{"formula": "Au4Al3", "sg": "I4/mmm", "case": "(110) surface, 4.9 Å film", "xc": "DFT-HSE06", "DOS within ~0.2 eV of EF [states/eV per atom]": 0.279}
{"formula": "Sr4Pd5Zn3", "sg": "P-6m2", "xc": "MS1", "DOS within ~0.4 eV of EF [states/eV per atom]": 0.371}
{"formula": "I", "sg": "Cmcm", "case": "point defect Se_{I} (site 2 of 2), substituted fraction x = 1/32", "measured": "undoped I (Cmce): band gap 1.3 eV", "xc": "rVV10", "remark": "doubtful: it relaxed to a cell whose proportions differ from the given one's by over 8%", "computed largest Eg near the Fermi energy [eV]": 0.623, "computed E_LUMO − E_HOMO [eV]": 0.000}
{"formula": "Mo4VGeSi2", "sg": "I4/mcm", "case": "(101) slab, film thickness 8.6 Å", "xc": "HSEsol", "computed VBM–CBM gap [eV]": 0.00}